Calculated properties

ordered PbZr0.5Ti0.5O3 (P4mm), neutral zirconium self-interstitial, 30-atom supercell; DFT-HSE06; calculated largest eigenvalue gap in the neighborhood of the Fermi level 1.843 eV; calculated highest occupied to lowest unoccupied eigenvalue gap 0.447 eV
α-MoCl3 (C2/m), neutral Mo interstitial, 32-atom cell; DFT-PBE; total spin magnetic moment of the cell 0.000 Bohr magnetons; maximum local spin moment 1.605 Bohr magnetons
cobalt, (0001) film, approximately 12 Å thick; DFT-PBE; calculated bandgap 0.00 eV
CaCl2-type GeO2 (Pnnm), neutral O vacancy, under -1% of biaxial strain in the (100) plane, 24-atom cell; optB86b-vdW; calculated largest eigenvalue gap in the neighborhood of the Fermi level 1.516 eV; calculated highest occupied to lowest unoccupied eigenvalue gap 1.516 eV [expt.: undoped GeO2 (rutile, P42/mnm): band gap 4.68 eV (10 K, optical absorption)]
Cu3Ba2LuO6 (P4/mmm); DFT-r2SCAN (remark: doubtful); N(E) within ~0.4 eV of EF 0.329 states/eV per atom
germanium monosulfide (R3m); DFT-HSE06 (remark: doubtful); calculated bandgap 0.86 eV [expt.: GeS (orthorhombic layered, Pnma): band gap 1.69 eV (80 K, optical absorption)]
RhB (P63/mmc), (10-10) surface, 5.8 Å film; DFT-PBEsol; mean distance to the closest neighbouring atom 2.049 Å; distance between the top and bottom atomic planes of the slab 4.702 Å; shortest interatomic contact 1.930 Å
zinc-blende Si0.5Sn0.5; HSE06@PBE; calculated bandgap 1.01 eV
GeSb2Se2Te2 (R3m), sheet, 2 layers; HSE03 (remark: doubtful); work function Φ 6.24 eV
Sb4SeSTe4 (Pm), sheet, 2 layers; optB88-vdW (remark: doubtful); IP 5.15 eV
magnesium oxide(110) surface (F-43m), 6.5 Å thick layer; AM05 (remark: doubtful: it includes the strain energy of another functional's geometry); γ_surf 1.42 J m⁻² [expt.: MgO (Fm-3m): mean surface energy 1.2 J/m² (approximate)]
2H-silicon carbide(10-10) surface (P63mc), 8.0 Å slab, dangling bonds saturated with H; r2SCAN+rVV10 (remark: doubtful: it includes the strain energy of another functional's geometry); E_surf with the bulk solid and H2 molecules as reference states 0.168 J m⁻²
MoTiNa2O6 (R3), titanium-site aluminum, substituted fraction x = 1/4; LDA+U (remark: doubtful); total spin magnetic moment of the cell 0.332 Bohr magnetons; maximum local spin moment 0.031 Bohr magnetons
ordered Cd0.5Mg0.5BrI (Pmm2), iodine-site selenium (next to 2 Cd), substituted fraction x = 1/8; PBE+D3(BJ); a 4.207 Å; b-axis lattice constant 4.180 Å; c 12.00 Å; average of the 2 shortest interatomic distances from the doping site 2.602 Å; volume change per atom -1.712 %
In4NPAs2 (Cm), (010) surface, 4.1 Å film; PET-OMat-S (machine-learned potential); γ_surf 0.37 J m⁻²
ordered TiGe0.5Si1.5(100) surface (C2), 4.2 Å thick layer; DFT-PBE; N(E) within ~0.2 eV of EF 0.644 states/eV per atom
TaNb2 (Fmmm); PET-OMat-S (machine-learned potential); lowest zone-centre optic mode frequency (negative when imaginary) 88.46 cm^-1
FeCo, (100) film, ≈8 Å thick, Fe → Mn substitution at the outermost Fe sites; DFT-PBE; mean distance to the closest neighbouring atom 2.408 Å; vertical height h between the lowest and highest atoms 7.461 Å; substituent–host nearest-neighbor distance in the film 2.536 Å
ordered Hf0.25Zr0.75O2 (Amm2), neutral oxygen vacancy (site 6 of 6), 24-atom supercell; DFT-PBE; calculated largest eigenvalue gap in the neighborhood of the Fermi level 2.841 eV; calculated highest occupied to lowest unoccupied eigenvalue gap 1.083 eV
FeB-type hafnium monosilicide(100) surface (Pnma), 13.6 Å thick layer; DFT-PBEsol; γ_surf 2.70 J m⁻²
chromium(III) selenide (R-3), neutral oxygen at an interstitial site, 30-atom supercell; DFT (LDA); spin polarisation in the vicinity of the Fermi level 12.53 %; total spin magnetic moment of the cell 0.123 Bohr magnetons; maximum local spin moment 2.965 Bohr magnetons
W4CrMoN6 (P1); DFT-PBE; ΔEf -0.22 eV per atom
GeBi2Se2Te2 (R3m); rev-vdW-DF2; ΔEf -0.25 eV per atom
rock-salt strontium sulfide(001) surface, 14.9 Å thick layer; DFT-PBEsol; γ_surf 0.44 J m⁻²